- Co2Pd2Ni intermetallic in R3m: EAM (force field) shear modulus (Hill average) 56.88 GPa, Young's modulus (Hill average) 153.5 GPa, elastic constant C11 266.1 GPa, elastic constant C12 132.5 GPa, elastic constant C13 113.3 GPa, elastic constant C33 276.9 GPa
- alpha-cristobalite SiO2: rigid-ion Morse (force field) shear modulus (Hill average) 38.99 GPa, Young's modulus (Hill average) 66.75 GPa, elastic constant C11 61.47 GPa, elastic constant C12 8.73 GPa, elastic constant C13 -4.76 GPa, elastic constant C33 40.89 GPa [lab value: shear modulus 39.1 GPa (α-cristobalite, 298 K, Voigt-Reuss-Hill average), Young's modulus 65.17 GPa (α-cristobalite, 298 K, isotropic aggregate average from single-crystal elastic constants), C11 59.4 GPa (single crystal, Brillouin scattering), C12 3.8 GPa (Brillouin scattering), C13 -4.4 GPa (Brillouin scattering), C33 42.4 GPa (single crystal, Brillouin scattering)]